Simulation summary

compound & symmetry & functional & volume per atom [Å³ per atom] & experiment \\
\hline
AgAlTe2 & I-42d & DFT-HSE06 & 30.8 & volume = 29.31 Å³/atom (diffraction) \\